First-principles data

In2Mg (I4/mcm) by HSE06 hybrid DFT -> theoretical band gap 0.0 eV
Ti₃TaZn₂ (P3̄m1) by optPBE-vdW -> formation energy -0.1 eV/atom
Nb2Ru (Fmmm) by r2SCAN meta-GGA -> unit-cell parameter a 4.528 angstrom, b lattice parameter 4.529 angstrom, theoretical density 9.600 g/cm^3, mean nearest-neighbour (NN) spacing 2.761 angstrom, mean separation ⟨d⟩ between niobium and its 14 closest neighbors 2.968 angstrom
Na₃SH (Pm3̄m) by DD-RSH-CAM -> theoretical band gap 5.3 eV
CaF2-type cobalt disilicide by GFN1-xTB (tight binding) -> cell volume per atom 14 Å³ per atom [observed: volume = 12.87 Å³/atom (diffraction)]
BaGeTe₂ (R3̄m) by GGA-PBEsol -> hole eff. mass (directional harmonic avg.) 0.408 m₀, Hill shear modulus 23.16 GPa, modulus of elasticity (Hill average) 58.52 GPa, c11 66.98 GPa, c12 17.05 GPa
IrGe2 (Fm-3m) by GGA-PBEsol -> bulk modulus B0 157 GPa
CoGaSn (F4̄3m) by GGA-PBEsol -> formation energy -0.2 eV/atom
Mn₂FeRu (Pmm2), at 4 GPa by HSE06 hybrid DFT -> theoretical band gap 0.0 eV
Pd2PtSn (P4/mmm) by rVV10 -> bulk modulus B0 157 GPa
Cd2ZnSeTe2 (I-4m2), on the lattice of Hg2ZnSeTe2 by TASK -> theoretical band gap 1.9 eV
MgBeZnSe₃ (P3m1) by r2SCAN meta-GGA -> unit-cell parameter a 3.941 angstrom, cell length c 9.813 angstrom, theoretical density 4.223 g/cm^3, mean nearest-neighbour (NN) spacing 2.365 angstrom, minimum first-shell distance around Mg 2.499 angstrom, maximum first-shell Mg–neighbour separation r_max 2.560 angstrom
ZrMn₂O₆ (P3̄1m) by r2SCAN+rVV10 (remark: not the ground state) -> maximum local spin moment 2.602 Bohr magnetons
Y₆WO₁₂ (R3̄), -1.2% uniaxial strain along [0001] by HSE06 hybrid DFT -> cell volume per atom 13 Å³ per atom [observed: unstrained Y6WO12 (R-3): volume = 13.45 Å³/atom (diffraction)]
TaNbCSn (P3̄m1) by r2SCAN meta-GGA -> e-ph resistivity at 300 K (I ∥ ab) 13.96 micro-ohm cm, c-axis electron-phonon resistivity at 300 K 32.07 micro-ohm cm, total EPC strength λ 0.470, 300 K electron mean free path 7.053 nm
Ti₂TaMo₂ (R3̄m) by GGA-PBEsol -> density of states N(E) averaged over approximately EF ± 0.2 eV 1.153 states/eV per atom, Hill shear modulus 65.36 GPa, modulus of elasticity (Hill average) 175.9 GPa, c11 273.1 GPa, c12 157.4 GPa, c13 136.5 GPa